Simulation summary

AlCoY (Pnma)
functional: r²SCAN
remark: metallic, and in good metals electrons carry most of the heat
bulk/shear modulus ratio: 1.81
longitudinal wave speed c_L: 5.15 km/s
speed of sound (transverse waves): 2.91 km/s
Debye velocity: 3.23 km/s
Debye temperature T_D: 368 K
amorphous limit of the lattice thermal conductivity: 0.89 W/mK

Mg2Ba2Sb2O (P6_3/mmc)
functional: r2SCAN+rVV10
bulk/shear modulus ratio: 1.56
longitudinal wave speed c_L: 4.15 km/s
speed of sound (transverse waves): 2.44 km/s
Debye velocity: 2.70 km/s
Debye temperature T_D: 264 K
amorphous limit of the lattice thermal conductivity: 0.54 W/mK

PdCrP (P-62m)
functional: r²SCAN
remark: metallic, and in good metals electrons carry most of the heat
bulk/shear modulus ratio: 2.71
longitudinal wave speed c_L: 5.53 km/s
speed of sound (transverse waves): 2.75 km/s
Debye velocity: 3.08 km/s
Debye temperature T_D: 379 K
amorphous limit of the lattice thermal conductivity: 1.0 W/mK

NiLiPO4 (Cmcm)
functional: r2SCAN+U
bulk/shear modulus ratio: 1.86
longitudinal wave speed c_L: 7.59 km/s
speed of sound (transverse waves): 4.25 km/s
Debye velocity: 4.73 km/s
Debye temperature T_D: 664 K
amorphous limit of the lattice thermal conductivity: 2.0 W/mK
measured: NiLiPO4 (Pnma): Debye temperature 645 K (single crystal, from elastic constants)